DFT results

HSEsol predicts that ScAl3S4F4 in P3m1, No. 156 (with the lattice vectors of Al3GaS4F4) has a calculated lowest direct band-gap energy E_dir of 4.790 eV and a hole effective mass (harmonic mean over directions) of 2.814 mₑ.
LAK predicts that Al4B3N6P in R3m has a calculated lowest direct band-gap energy E_dir of 2.315 eV.
hybrid DFT (HSE06) predicts that Cd3Hg3TeS3Se2 in Cm, No. 8 has a calculated lowest direct band-gap energy E_dir of 0.483 eV.
HSEsol gives C2HgN2Se2 in P21/c, No. 14 (-1% [010] uniaxial strain) a calculated lowest direct band-gap energy E_dir of 3.300 eV.
HSE06@PBE gives NaSbO3 in Cmcm, No. 63 (-1% [010] uniaxial strain) a calculated lowest direct band-gap energy E_dir of 2.594 eV. In the lab, unstrained NaSbO3 (ilmenite, R-3) shows a band gap of 3.6 eV.
hybrid DFT (HSE06) gives Sn4CdSe2Te3 in R3m a calculated lowest direct band-gap energy E_dir of 0.566 eV.
GW (G0W0@HSE06) gives ScGe2SbTe5 in P3m1 a calculated lowest direct band-gap energy E_dir of 0.690 eV.
hybrid DFT (HSE06) predicts that Tl2VSCl5 in I4mm has a calculated lowest direct band-gap energy E_dir of 2.102 eV and a hole effective mass (harmonic mean over directions) of 0.768 mₑ.
hybrid DFT (HSE06) gives Cs2PtF6 in Fm-3m a calculated lowest direct band-gap energy E_dir of 4.934 eV.
PBE0@PBE gives ZrGeO4 in R-3m, No. 166 (with the lattice vectors of ZrHfO4) a calculated lowest direct band-gap energy E_dir of 3.840 eV.
hybrid DFT (HSE06) gives K4WO5 in I4 (-1% biaxial strain in the (110) plane) a calculated lowest direct band-gap energy E_dir of 4.826 eV, an E_strain of 0.471 meV atom⁻¹ and an average in-plane stress (tensile positive) of -0.558 GPa.
DFT (r2SCAN) gives Cd4Hf3SnO12 in P-1, No. 2 (+3% [001] uniaxial strain) a calculated lowest direct band-gap energy E_dir of 2.696 eV.
hybrid DFT (HSE06) predicts that SnSe in I4/m, No. 87 (at p = 2 GPa) has a calculated lowest direct band-gap energy E_dir of 1.462 eV. Experiment gives SnSe (Pnma) at ambient pressure a smallest direct gap of 1.3 eV (bulk).
hybrid DFT (HSE06) predicts that Be2Zn3Se5 in R3m, No. 160 has a calculated lowest direct band-gap energy E_dir of 3.055 eV.
SCAN predicts that Li2UO4 in I4/mmm, No. 139 has a calculated lowest direct band-gap energy E_dir of 2.539 eV.
hybrid DFT (HSE06) predicts that BaNiS3 in P63/mmc (remark: doubtful) has a calculated lowest direct band-gap energy E_dir of 0.626 eV.
LDA (VWN) predicts that BaSr2Sc4O9 in R-3m, No. 166 has a calculated lowest direct band-gap energy E_dir of 2.770 eV.
DFT (LDA) gives zinc blende AlAs in F-43m, No. 216 (-3% biaxial strain in (001), no Poisson relaxation) a calculated lowest direct band-gap energy E_dir of 2.206 eV. As measured, unstrained AlAs (zincblende, F-43m) has a smallest direct gap of 3.02 eV (300 K, earlier measurement quoted from literature).
evGW@r2SCAN gives ZrTiO4 in I-4m2, No. 119 a calculated lowest direct band-gap energy E_dir of 5.167 eV. Experiment gives ZrTiO4 (alloy, Pbcn) a band gap of 3.65 eV (diffuse reflectance at room temperature).
M08-HX gives SrBi2O4 in R-3m, No. 166 a calculated lowest direct band-gap energy E_dir of 5.606 eV.
DFT (LDA) gives KClF6 in R-3m, No. 166 a calculated lowest direct band-gap energy E_dir of 2.950 eV.
hybrid DFT (HSE06) gives Sr3CdO4 in Pm-3m, No. 221 a calculated lowest direct band-gap energy E_dir of 2.135 eV.
optB88-vdW predicts that PoBiBr in P3m1 has a calculated lowest direct band-gap energy E_dir of 0.681 eV.
GW (G0W0@PBEsol) gives Li2SnF6 in P321, No. 150 (+2% biaxial strain in (10-10), no Poisson relaxation) a calculated lowest direct band-gap energy E_dir of 9.615 eV.